Task: estimate the MACE-MPA-0 (machine-learned potential) result for Na<sub>3</sub>OI (Pm-3m).
Answer: cell volume per atom 22 Å³/atom

Task: estimate the r²SCAN result for rorisite (CaFCl) ((001)-plane biaxial strain: +1.5%).
Answer: elastic strain energy 1.695 meV/atom and mean in-plane normal stress in the tension-positive convention 1.185 GPa

Task: estimate the PBEsol result for B1 strontium telluride.
Answer: cell volume per atom 36 Å³/atom

Q: What does MACE-MPA-0 (machine-learned potential) give for SrGaSnH (P3m1) (+1.6% biaxial strain in the (0001) plane, other dimensions held)?
A: The elastic strain energy is 4.042 meV/atom and the mean in-plane normal stress in the tension-positive convention is 1.765 GPa.

Q: What does PBEsol give for CsCl-type LuHg (Pm-3m)?
A: The elastic tensor component C<sub>44</sub> is 46.72 GPa, the VRH Poisson's ratio is 0.321, the longitudinal acoustic velocity (polycrystalline average) is 3.063 km/s, the v<sub>t</sub> (polycrystal) is 1.574 km/s and the Θ<sub>D</sub> (elastic) is 184.0 K.

Q: What does PBEsol give for Ti<sub>2</sub>AlN MAX phase ((0001)-plane biaxial strain: +1.2%)?
A: The average DOS within approximately ±0.2 eV of the Fermi level is 0.470 states/eV per atom, the elastic strain energy is 3.573 meV/atom and the mean in-plane normal stress in the tension-positive convention is 3.908 GPa.

Task: estimate the GW (G₀W₀@PBE) result for GaBP2 (P-4m2) (at 3 GPa).
Answer: computed bandgap energy 1.0 eV

When TiO2 (P21/c) is measured, the volume is 8.68 Å³/atom (diffraction).
Task: estimate the PBE result for baddeleyite-type TiO2 (P21/c).
Answer: cell volume per atom 10 Å³/atom

Q: What does PBEsol give for HfNbC2 (P4/mmm)?
A: The cell volume per atom is 12 Å³/atom.

Task: estimate the PBEsol result for LiMg (Cmme) (2 + 2 superlattice).
Answer: mass density 1.277 g/cm3, mean nearest-neighbour distance 2.915 Å, cell parameter a 4.753 Å, b-axis lattice constant 4.774 Å, c 7.161 Å and mean Mg–neighbor distance (12 nearest neighbors) 3.152 Å

In experiments on unstrained BN (F-43m), the volume is 5.91 Å³/atom (diffraction).
Q: What does PBEsol give for cubic boron nitride (ε_[110] = -1.5%, uniaxial)?
A: The cell volume per atom is 6 Å³/atom.

Task: estimate the r²SCAN result for In<sub>2</sub>AlPAs<sub>2</sub> (I-4m2).
Answer: formation energy per atom -0.5 eV atom⁻¹